Co2In3 (P-3m1, trigonal) / DFT (PBEsol) / cell volume per atom 17.1 Å^3/atom
CsRbH4As2 (Pm) / r²SCAN+rVV10 / cell volume per atom 25.5 Å^3/atom
HfTiO6 (Pm, monoclinic) / rVV10 / cell volume per atom 11.1 Å^3/atom
Mg2Sc2Cu (I4/mmm, tetragonal), ε_[100] = -1%, uniaxial / SevenNet-0 (machine-learned potential) / cell volume per atom 21.2 Å^3/atom
Ca2Co2BSi (Immm), -2% biaxial strain in the (100) plane / HSE06 hybrid DFT / cell volume per atom 17.1 Å^3/atom
VTa3Nb2C6 (P3m1, trigonal) / revTPSS / cell volume per atom 10.8 Å^3/atom
Mg2Zn3O5 (R-3m, rhombohedral) / r2SCAN meta-GGA / cell volume per atom 9.6 Å^3/atom
β-gallium selenide (P63/mmc, hexagonal), 2 GPa / r²SCAN+D4 / cell volume per atom 23.4 Å^3/atom [experiment: GaSe (P63/mmc) at ambient pressure: volume = 24.13 Å³/atom (diffraction)]
Ru2Cu2Zn3Cd (Fmmm, orthorhombic), +1% (001) biaxial strain / AM05 / cell volume per atom 13.5 Å^3/atom
NbTa2Mo (F-43m, cubic) / DFT-LDA / cell volume per atom 16.7 Å^3/atom
VTiSi (P4/nmm, tetragonal) / WC / cell volume per atom 14.0 Å^3/atom
Al2Tl2SSe3 (P3m1, trigonal), -3% (0001) biaxial strain / DFT-LDA / cell volume per atom 21.0 Å^3/atom
Pt5Au (P4/mmm, tetragonal), 5 GPa / EAM (force field) / cell volume per atom 15.7 Å^3/atom
Sr3PdAs4 (Immm), +2.4% biaxial strain in the (001) plane / MACE-MPA-0 (machine-learned potential) / cell volume per atom 28.2 Å^3/atom
HgInCl (F-43m, cubic) / DFT (PBEsol) / cell volume per atom 30.3 Å^3/atom
CaYAgS3 (C2/m, monoclinic) / HSE06 hybrid DFT / cell volume per atom 22.1 Å^3/atom
ZrTaNiSi3 (Amm2) / DFT (PBEsol) / cell volume per atom 15.2 Å^3/atom
ZrNbB4 (Pmmm, orthorhombic), 1:1 superlattice / DFT-LDA / cell volume per atom 9.4 Å^3/atom
MgInGaHfO6 (R3, rhombohedral) / r²SCAN+D3(BJ) / cell volume per atom 11.2 Å^3/atom
Ga2Al2N3Sb (Cmm2, orthorhombic) / r2SCAN meta-GGA / cell volume per atom 14.5 Å^3/atom
Hf4GeC2S (P-6m2) / rMS-RPBEl / cell volume per atom 15.3 Å^3/atom
LaPrPt10 (Immm, orthorhombic) / r2SCAN meta-GGA / cell volume per atom 18.6 Å^3/atom
InAlSb2 (R3m) / PET-MAD-S 1.6 (machine-learned potential) / cell volume per atom 32.1 Å^3/atom
FrICl2 (R-3m) / MS0 / cell volume per atom 38.4 Å^3/atom